{"compound": "Al1 In2 P3", "space_group": "I-4m2, no. 119", "method": "DFT-r2SCAN", "computed smallest direct gap [eV]": 1.771}
{"compound": "antifluorite sodium telluride", "system": "+1.6% uniaxial strain along [110]", "method": "DFT-PBEsol", "computed smallest direct gap [eV]": 1.978}
{"compound": "As1 Ca2 I1", "space_group": "R-3m, no. 166", "method": "DFT (LDA)", "computed smallest direct gap [eV]": 1.559}
{"compound": "antifluorite potassium selenide", "method": "GW (G₀W₀@PBE)", "computed smallest direct gap [eV]": 3.948}
{"compound": "Al1 B2 N3", "space_group": "I-4m2, no. 119", "method": "PBE0@PBE", "computed smallest direct gap [eV]": 5.671}
{"compound": "fluorite CdF2", "space_group": "Fm-3m", "method": "r2SCAN0", "computed smallest direct gap [eV]": 6.976, "observed": "smallest direct gap 8.4 eV"}
{"compound": "C4 Si3 Ti1", "space_group": "P-4m2, no. 115", "system": "-2% biaxial strain in the (001) plane", "method": "HSEsol", "computed smallest direct gap [eV]": 2.119}
{"compound": "Al1 O3 Y1", "space_group": "P3m1, no. 156", "method": "HSE06@PBE", "computed smallest direct gap [eV]": 4.813}